compound; symmetry; case; theory; remark; formation energy per atom [eV atom⁻¹]; expt.
ordered Si₀.₁Ge₀.₉; Imm2; -; RPBE; -; 0.0; -
Cd3HgZn2Te6; P3m1; -; LDA; doubtful: it includes the strain energy of another functional's geometry; -0.3; -
alpha-GaPO₄; P3₁21; -; GGA-PBE; -; -2.1; formation enthalpy = -1413 kJ/mol (trigonal)
ZrC; P6₃mc; -; GGA-PBE; doubtful: it includes the strain energy of another functional's geometry; -0.4; ZrC (NaCl type, Fm-3m): formation enthalpy = -45 kcal/mol
Sr7NiPt2O12; R32; -; PBE+U; -; -2.5; -
Ag₂ClF; P4/mmm; -; GGA-PBEsol; -; -0.6; -
Hf₂Ta₃C₅; C2/m; -; PET-MAD-S 1.6 (machine-learned potential); -; -0.9; -
BAlNP; Pmc2₁; -; GGA-PBEsol; -; -0.6; -
Ti₂RuCu; P4mm; -; AM05; -; -0.2; -
K4ZnPAs; R3m; -; LDA; -; -0.4; -
Ba2Co4P3As; Amm2; -; GGA-PBE; -; -0.8; -
w-BN; P63mc; -; PET-OMat-S (machine-learned potential); doubtful: it includes the strain energy of another functional's geometry; -1.2; formation enthalpy = -1.364 eV/atom (powder, 298.15 K, fluorine bomb calorimetry)
Mg₂AsBr; P3m1; -; LDA; -; -0.9; -
MgZnNF; P-6m2; -; SevenNet-0 (machine-learned potential); -; -1.2; -
BaPtAl; P-6m2; -; LAK; doubtful: it includes the strain energy of another functional's geometry; -0.8; -
Fe₂AsBr; P-6m2; FM; GGA-PBEsol; -; 0.1; -
PtGe₂; I4/mmm; -; AM05; doubtful: it includes the strain energy of another functional's geometry; 0.0; -
inverse spinel NiGa₂O₄; Imma; -; PBE+U; -; -2.0; -
WMoO6; P21/m; -; r²SCAN; doubtful: it includes the strain energy of another functional's geometry; -2.2; -
ordered Hf₀.₅Ti₀.₅O₂; I4₁/amd; -; MACE-MPA-0+D3(BJ) (machine-learned potential); -; -3.4; HfTiO4 (orthorhombic alpha-PbO2 type, disordered, Pbcn): formation enthalpy = -2034 kJ/mol (powder, 298 K, oxide-melt solution calorimetry with tabulated oxide enthalpies)
AgMnF3; Pm-3m; -; GGA-PBEsol; not the ground state; -1.6; -
LaAlPb; I4₁md; -; optB88-vdW; doubtful: it includes the strain energy of another functional's geometry; -0.4; -
CaGa₂Se₄; I-4; -; GGA-PBEsol; -; -0.9; -
shandite-type Rh₃Pb₂S₂; -; -; LDA; -; -0.5; -
BeGeP₂; P3m1; -; PET-OMAD-S (machine-learned potential); -; -0.2; -
Sr2OCl2; Cmmm; -; GGA-PBEsol; -; -2.5; -
Ba₂CuWO₆; I4/mmm; -; GGA-PBEsol; -; -2.4; -
WTa₃Se₂Te₆; P3m1; -; revPBE; doubtful: it includes the strain energy of another functional's geometry; -0.3; -
RhNi₂; P-3m1; -; MACE-MPA-0 (machine-learned potential); -; 0.1; -
TaO₂Cl; P4/mmm; -; SevenNet-0 (machine-learned potential); -; -2.4; -
ZrSSe; P3m1; -; rev-vdW-DF2; -; -1.5; -
AlGa2Sb3Te9; -; sheet; MACE-MPA-0 (machine-learned potential); -; -0.2; -